Crystal & Space group & Case & Functional & Remark & Result & lab value \\
\hline
IrCo₃ & P-6m2, no. 187 & - & PBEsol & not the ground state & energy of formation 0.1 eV/atom & - \\
Ba₄SiGe₃ & Cm, no. 8 & - & r2SCAN & - & density 5.045 g/cm³; mean distance to the nearest neighbour 3.010 Å; lattice constant a 10.16 Å; lattice constant b 8.549 Å; lattice constant c 6.542 Å; β of the conventional cell 112.8 ° & - \\
UFe2Ge2 & I4/mmm & +1% uniaxial strain along [001] & LDA & - & calculated band gap 0.0 eV & unstrained UFe2Ge2 (ThCr2Si2 type, I4/mmm): band gap 0 eV (a metal, no gap) \\
Cu2In3Bi & Fmm2 & - & HSE06 & - & calculated band gap 0.0 eV & - \\
TaSn₂S₃Te₂Se & Cm, no. 8 & - & HSE06 & doubtful & density of states within about 0.2 eV of the Fermi level 0.202 states/eV per atom & - \\
ZnPtAg₃ & Cm, no. 8 & - & HSE06 & - & density of states within about 0.4 eV of the Fermi level 0.258 states/eV per atom & - \\
Sc₄AsS₄ & C2/m, no. 12 & +3% [100] uniaxial strain & MACE-MPA-0 (machine-learned potential) & - & volume 21 Å³/atom & - \\
ZnPbO₃ & R32, no. 155 & - & HSEsol & - & volume 12 Å³/atom & - \\
Y₄Ag₄Se₃STe₄ & Pm, no. 6 & shear strain of +5.4% between the [001] and [010] directions & HSE06 & - & calculated band gap 2.1 eV & - \\
LiTi₃O₆ & Cm, no. 8 & - & PBEsol & - & energy of formation -3.0 eV/atom & - \\
Ta₂Mo₃ & I4/mmm, no. 139 & - & PET-OMat-S (machine-learned potential) & - & lowest optical phonon at the zone centre (negative if imaginary) 88.42 cm⁻¹ & - \\
LiAg₂Cl₃ & Cmcm, no. 63 & - & PBEsol & doubtful: it relaxed to a cell whose proportions differ from the given one's by over 8% & energy of formation -0.9 eV/atom & - \\
ScTiP₂ & R-3m, no. 166 & - & PBEsol & - & density 3.919 g/cm³; mean distance to the nearest neighbour 2.517 Å; lattice constant a 3.580 Å; lattice constant c 17.72 Å; mean distance from the Ti site to its 6 nearest neighbours 2.492 Å & - \\
Sc₂BiS & R-3m, no. 166 & - & SevenNet-l3i5 (machine-learned potential) & - & lowest optical phonon at the zone centre (negative if imaginary) 60.87 cm⁻¹ & - \\
TiSeO & P3₁, no. 144 & lattice fixed to that of GeSeO & TASK & - & mean electron mass 2.43 m_e & - \\
Cu₂CrSe₄ & Aem2, no. 39 & - & mBEEF & doubtful: it includes the strain energy of another functional's geometry & energy of formation -0.1 eV/atom & - \\
Cu₄ZnCdGe₂S₂Se₆ & Cm, no. 8 & under 4.5 GPa & r2SCAN & - & volume 20 Å³/atom & - \\
WMo₂Ni & P4/mmm, no. 123 & - & EAM (force field) & - & shear modulus (Hill average) 30.44 GPa; Young's modulus (Hill average) 84.27 GPa; elastic constant C11 123.8 GPa; elastic constant C12 114.1 GPa; elastic constant C13 120.8 GPa; elastic constant C33 158.3 GPa & - \\
AuCuIn2O2Se2 & P-4m2 & - & PBEsol & - & calculated band gap 0.0 eV & - \\
In₃Au₂P₅ & P4/mmm, no. 123 & - & r2SCAN & - & calculated band gap 0.0 eV & - \\
TiSi & Cmmm, no. 65 & +1.5% [001] uniaxial strain & WC & - & density of states within about 0.2 eV of the Fermi level 0.546 states/eV per atom; mean Fermi velocity 4.288 10⁵ m/s & - \\
NaTiSe₄ & P2₁/c, no. 14 & +3% equibiaxial strain in (010) & HSE06 & - & volume 26 Å³/atom & unstrained NaTiSe4 (P21/c): volume 23.86 Å³/atom (diffraction) \\
1T-ZrS₂ & P-3m1, no. 164 & - & rev-vdW-DF2 & - & elastic constant C33 40.05 GPa; elastic constant C44 11.12 GPa; Poisson's ratio (Hill average) 0.216 & - \\
CuAu-ordered CuGaS2 & P-4m2 & - & PBEsol & - & bulk modulus 89 GPa & CuGaS2 (I-42d): bulk modulus 96 GPa \\
Li2KAsI6 & R-3 & - & PBEsol & - & bulk modulus 11 GPa & - \\
TiPtSe4 & P2/m & at 1.5 GPa & LDA (VWN) & - & calculated band gap 0.0 eV & - \\
KSeO₄ & P-1, no. 2 & +2.25% [100] uniaxial strain & HSE06 & - & longest distance from O to its first shell of neighbours 1.615 Å; mean transverse strain -0.707 % & - \\
CoRuP2 & P21/m & - & PBEsol & - & density of states within about 0.2 eV of the Fermi level 0.414 states/eV per atom & - \\
HfMnIrSn & F-43m, no. 216 & - & MACE-MPA-0 (machine-learned potential) & - & energy of formation -0.4 eV/atom & - \\
Sc2Pd4ZnIn & R-3m & +1.5% biaxial strain in the (11-20) plane & PBEsol & - & volume 17 Å³/atom & - \\
CoPtCu₅ & R3m, no. 160 & - & r2SCAN & - & density of states within about 0.2 eV of the Fermi level 0.408 states/eV per atom; spin polarisation near the Fermi level -24.69 %; largest spin moment on one atom 1.976 μB & - \\
Ta₅Nb₃Mn₄In₄ & I4mm, no. 107 & - & vdW-DF2 & - & volume 18 Å³/atom & - \\